PbSnSSe (space group R3m, #160) ([1-100] axis strained uniaxially by +1.6%) was studied in r²SCAN, where its volume per atom equals 27.3 Å3/atom.
CsNaZnS2 (space group I-4m2, #119) was studied in HSE, where its volume per atom equals 26.2 Å3/atom.
Within DFT-LDA, WCuPtNi (space group I-4m2, #119) is found to have a volume per atom of 12.7 Å3/atom.
Within HSE, hexagonal Al4SiC4 (biaxial ε_∥ = -0.75%, (0001) plane) is found to have a volume per atom of 11.0 Å3/atom. As measured, unstrained Al4SiC4 (P63mc) has a volume of 11.20 Å³/atom (298 K, diffraction).
SrAlSnH (space group P3m1, #156) was studied in GGA-PBEsol, where its volume per atom equals 21.5 Å3/atom.
Within BLYP, AuGaSTe (space group Cc) is found to have a volume per atom of 31.0 Å3/atom.
Within DFT-LDA, BaNiZn (space group P-6m2, #187) is found to have a volume per atom of 22.6 Å3/atom.
Within BEEF-vdW, RbK2P (space group Fm-3m, #225) is found to have a volume per atom of 34.6 Å3/atom.
MgTlSbCl6 (space group P312, #149) was studied in rVV10+SOC (remark: doubtful: it relaxed to a cell whose proportions differ from the given one's by over 8%), where its volume per atom equals 29.7 Å3/atom.
Within WC, MgRh2Si (space group Fm-3m, #225) is found to have a volume per atom of 13.3 Å3/atom.
CaCoS2O8 (space group C2/m, #12) was studied in GGA-PBEsol, where its volume per atom equals 12.2 Å3/atom.
Within r²SCAN, ordered Sn0.5Ge0.25Si0.25 (space group Pmm2, #25) (pressure: 2 GPa) is found to have a volume per atom of 27.0 Å3/atom.
Cd3SnS3Se (space group R3m, #160) was studied in GGA-PBEsol, where its volume per atom equals 21.3 Å3/atom.
MnRhCoSi (space group F-43m) was studied in MACE-MPA-0 (machine-learned potential), where its volume per atom equals 12.4 Å3/atom.
Within PET-MAD-S 1.6 (machine-learned potential), AgCu5 (space group P4/mmm, #123) is found to have a volume per atom of 12.5 Å3/atom.
IrAl (space group P4/mmm, #123) was studied in r2SCAN+SOC, where its volume per atom equals 13.4 Å3/atom.